Computed values

Compound	Space group	Functional	Volume [Å³/atom]	measured
Ru2Co	P-3m1, no. 164	MACE-MPA-0 (machine-learned potential)	13	-
Mg2RuH6	Fm-3m	r²SCAN	8	-
Pd4Cu3Al2	P-3m1, no. 164	PET-OMat-S (machine-learned potential)	14	-
Mg3InO	Pm-3m, no. 221	r²SCAN+D3(BJ)	16	-
Ni5Al3	Cmmm, no. 65	EAM (force field)	11	-
ScAgGa	P63/mmc, no. 194	r²SCAN	18	-
Ca3PClBr2	P4/mmm, no. 123	PBEsol+D3(BJ)	26	-
LiCaMgSiN3	C2/m	HSE	12	-
FePt3Ga	C2/c, no. 15	SevenNet-0 (machine-learned potential)	15	-
Al2BP2As	I-4m2	r²SCAN	18	-
Sc2GeSe	R-3m	PET-OMat-S (machine-learned potential)	21	-
CrB4	Immm	SOGGA11	8	volume = 7.45 Å³/atom (diffraction)